First-principles data

HSE06 gives AgSb2O6 in Imma a calculated Eg^dir of 0.53 eV. HSE06 gives CaBa₄SiOTe₂ in I4/mcm a calculated Eg^dir of 1.29 eV. PBEsol gives HfGe₂O₆ in P3̄1m a calculated Eg^dir of 4.10 eV. HSE06 predicts that BHS in R3m has a calculated Eg^dir of 5.86 eV. HSE06 predicts that LiGeSeS in P1̄ has a calculated Eg^dir of 2.29 eV, a calculated band gap in the presence of spin-orbit coupling of 2.16 eV, a mass per unit volume of 3.50 g/cm^3 and a ΔE vs. competing phases of 44 meV/atom. HSE06 predicts that Nb₄Tl₂O₁₁ in C2/c has a calculated Eg^dir of 3.16 eV and a calculated band gap in the presence of spin-orbit coupling of 3.02 eV. Measurements on V2Mg3O8 (Cmce) find an optical gap of 3.85 eV (fundamental absorption boundary, optical absorption). r2SCAN predicts that V₂Mg₃O₈ in Cmce has a calculated Eg^dir of 3.72 eV. HSE06 predicts that VNbO₂F₆ in Cm has a calculated Eg^dir of 4.37 eV and a calculated band gap in the presence of spin-orbit coupling of 4.37 eV. HSE06 predicts that K₂S₁₁ in C2 has a calculated Eg^dir of 2.57 eV. HSE06 predicts that VAg₂CsO₄ in I4̄2m has a calculated Eg^dir of 3.05 eV. In the lab, GaBiTeO6 (P312) shows a band gap of 3.49 eV (298 K, UV-vis diffuse reflectance). HSE06 gives GaBiTeO₆ in P3̄1c a calculated Eg^dir of 3.94 eV. r²SCAN+U predicts that Ni₅OF₈ in P1̄ has a calculated Eg^dir of 3.08 eV. HSE06 gives Al₂AsP in P4̄m2 a calculated Eg^dir of 2.12 eV. Measurements on SiO2 (P42/mnm) find an optical gap of 8.75 eV (single crystal, 290 K, optical absorption threshold). HSE06 gives SiO₂ in C2 a calculated Eg^dir of 7.63 eV. HSE06 gives NbNa₃O₄ in C2/m a calculated Eg^dir of 5.65 eV and a calculated band gap in the presence of spin-orbit coupling of 5.61 eV. HSE06 predicts that ZnAl2GeP4 in I-42m has a calculated Eg^dir of 2.29 eV, a calculated band gap in the presence of spin-orbit coupling of 2.03 eV, a mass per unit volume of 3.23 g/cm^3 and a ΔE vs. competing phases of 4 meV/atom. HSE06 gives Cd₂Zn₄N₃H₆F₉ in Cmc2₁ a calculated Eg^dir of 4.26 eV, a calculated band gap in the presence of spin-orbit coupling of 4.23 eV, a mass per unit volume of 4.08 g/cm^3 and a ΔE vs. competing phases of 36 meV/atom. As measured, Ta2O5 (Amm2) has a band gap of 4.0 eV (powder, diffuse reflectance). As measured, Ta2O5 (α, tetragonal) has a density of 8.37 g/cm³. HSE06 predicts that Ta₂O₅ in I4/mmm (non-spin-polarized) has a calculated Eg^dir of 3.24 eV and a mass per unit volume of 7.42 g/cm^3. In experiments on GaCuO2 (Pna21), the band gap is 1.47 eV (powder, diffuse reflectance absorption edge). r²SCAN+U+rVV10 predicts that 3R-GaCuO₂ has a calculated Eg^dir of 2.73 eV. HSE06 gives CdCu₂GeSe₃S in Cm a calculated Eg^dir of 1.02 eV. In experiments on ZnSe (F-43m), the band gap is 2.8 eV (bulk). HSE06 predicts that ZnSe in P3̄m1 has a calculated Eg^dir of 2.92 eV. HSE06 gives Ti₃Sc₉N₁₃ in R3 a calculated Eg^dir of 2.07 eV. rev-vdW-DF2 predicts that Sr₃Ba₆Na₄Rb₂Te₁₂ in P3̄m1 has a calculated Eg^dir of 1.92 eV. HSE06 predicts that ZnCsI₃ in Cmc2₁ has a calculated Eg^dir of 4.09 eV and a calculated band gap in the presence of spin-orbit coupling of 3.78 eV. HSEsol gives YPb₂SbO₆ in R3 a calculated Eg^dir of 4.08 eV, a mass per unit volume of 8.44 g/cm^3 and a ΔE vs. competing phases of 28 meV/atom. r2SCAN gives KAgMgSiO4 in Pc a calculated Eg^dir of 2.74 eV. r²SCAN+U predicts that NiGe(OH)6 in P-1 has a calculated Eg^dir of 4.38 eV and a calculated band gap in the presence of spin-orbit coupling of 4.37 eV. HSE06 predicts that NbCd₂SbO₇ in Imma has a calculated Eg^dir of 3.85 eV. HSE06 gives CuLiRb₂SeS in Pmm2 a calculated Eg^dir of 2.22 eV and a calculated band gap in the presence of spin-orbit coupling of 2.14 eV. HSE06 gives BeCd₂Te₃ in Cmc2₁ a calculated Eg^dir of 2.31 eV. r²SCANh predicts that Ac₄AsP₃ in Pm3̄m has a calculated Eg^dir of 0.75 eV and a mass per unit volume of 6.99 g/cm^3. HSE06 predicts that Be₂MgN₂ in P3̄m1 has a calculated Eg^dir of 6.60 eV.